First-principles data

compound, space group, case, method, remark, "computed direct gap E_g,dir [eV]", experiment
LiCl (lithium chloride), P6_3mc, "(11-20)-oriented surface, 9.8 Å film", PBE+D3(BJ), -, 5.861, bulk LiCl (Fm-3m): band gap = 9.4 eV
PdSeS, Pca2_1, -, HSE, doubtful: the result may owe much to the strain of another method's geometry, 1.087, "PdSeS (alloy, Pbca): band gap = 0.65 eV"
Ge5Si, Imm2, -, GLLB-SC, -, 0.863, -
β-anhydrous magnesium chloride, P-3m1, "2D form, 2 layers", DFT-LDA, -, 5.635, bulk MgCl2 (R-3m): band gap = 9.2 eV
brucite MgH2O2, P-3m1, -, r2SCAN+D3(BJ), -, 5.371, -
2H-tungsten(IV) telluride, -, "2D form, 1 layer", RPBE, -, 1.030, -
(100)-oriented Ga2AlAs3 surface, Imm2, 4.0 Å film, GGA-PBE, -, 1.885, -
SnGe2Se3, P3m1, -, rSCAN, -, 0.239, -
ordered MoS1.5Se0.5, Pm, "2D form, 4 layers", rVV10, doubtful: the gap is so narrow that the bands may be crossed or inverted, 0.299, -
(10-11)-oriented 2H-germanium surface, -, "14.0 Å film, hydrogen-capped", GGA-PBE, -, 0.487, -
InSc2N3, P3m1, "(11-20) surface, 5.2 Å film", HSE, -, 1.992, -
(110)-oriented diamond cubic elemental silicon surface, Fd-3m, "5.8 Å film, hydrogen-capped", HSE, -, 2.218, bulk Si (Fd-3m): smallest direct gap = 3.4 eV (300 K)
monoclinic Li2ZrO3, C2/c, "(010) surface, 13.6 Å film", HSE06@PBE, -, 4.905, "bulk Li2ZrO3 (C2/c): smallest direct gap = 5.5 eV (powder, UV-vis diffuse reflectance)"
(10-10)-oriented wurtzite cuprous hydride surface, -, 9.8 Å film, PBE+D3, -, 1.164, -
ordered Hf0.5Zr0.5Se2, C2/m, "2D form, 1 layer", r2SCAN+rVV10, -, 0.725, -
ZrSSe, P-3m1, "2D form, 4 layers", HSE, -, 1.973, -
1T-stannic sulfide, -, "2D form, 3 layers", DFT-LDA, -, 1.539, bulk SnS2 (P-3m1): smallest direct gap = 2.88 eV (optical measurement)
GaP (gallium monophosphide), -, "thin (110)-oriented layer, about 8 Å thick", HSE, -, 2.533, -
ordered Mg0.5Zn0.5Se, -, "thin (11-20)-oriented layer, about 8 Å thick ({110} on the underlying cubic axes)", HSE, -, 3.334, -
thorite (thorium(IV) silicate), -, "(110)-oriented surface, 5.0 Å film", GGA-PBEsol, -, 3.875, -
(010)-oriented ordered Hf0.5Zr0.5O2 surface, P2_1/m, 3.6 Å film, PBE0@PBE, -, 6.372, -
vacancy-ordered double perovskite cesium hexabromostannate(IV), Fm-3m, "(111)-oriented surface, 12.5 Å film", r²SCAN, -, 2.046, -
ordered Mg0.25Zn0.75O, P3m1, -, HSE06@PBE, -, 3.009, "Mg0.25Zn0.75O (alloy, P63mc): band gap = 3.83 eV (film, optical absorption)"
(001)-oriented B1 barium monoselenide surface, -, 13.1 Å film, HSE06+D3(BJ), -, 2.699, "bulk BaSe (NaCl structure, Fm-3m): smallest direct gap = 3.66 eV (2 K, at X)"
(010)-oriented ordered Cd0.2Hg0.4Zn0.4Te surface, Cm, 6.6 Å film, HSE06@PBE, -, 2.045, -
(001)-oriented ordered Sn0.5Ge0.5O2 surface, P2_1/c, 7.4 Å film, RPBE, -, 0.949, -
(100)-oriented t-hafnium(IV) oxide surface, -, 5.3 Å film, GGA-PBE, -, 2.543, "bulk HfO2 (monoclinic, P21/c): smallest direct gap = 5.61 eV (powder, 300 K, diffuse reflectance)"
(11-20)-oriented Ga2NAs surface, R3m, 7.2 Å film, GGA-PBE, -, 0.599, -
Bi2O2Se (bismuth oxyselenide), I4/mmm, -, GLLB-SC, -, 2.473, -
(001)-oriented B1 indium mononitride surface, -, 13.9 Å film, r²SCAN, doubtful: the gap is so narrow that the bands may be crossed or inverted, 1.045, "bulk InN (P63mc): band gap = 0.68 eV (300 K, direct)"
PbCdSe2, Pmn21, "(100) surface, 4.0 Å film", HSE06@PBE, -, 1.569, -
ordered Sn0.5Ge0.5Se0.5Te0.5, Pmc2_1, "2D form, 2 layers", HSE06@PBE, -, 1.337, -